[DFT (LDA)] monoclinic WO3 (space group P21/c): calculated minimum direct energy gap = 1.40 eV [observed: smallest direct gap = 3.5 eV (direct optical gap, photoelectrochemical)]
[B3LYP] Ti5Ge3 (space group P63/mcm): net magnetic moment μ = 0.00 μ_B/atom
[r2SCAN-L] tetragonal cerium dicarbide (space group I4/mmm): volume = 15.7 A^3/atom [observed: volume = 16.21 Å³/atom (diffraction)]
[optB88-vdW] UB4 (space group P4/mbm): volume = 9.8 A^3/atom [observed: volume = 9.96 Å³/atom (diffraction)]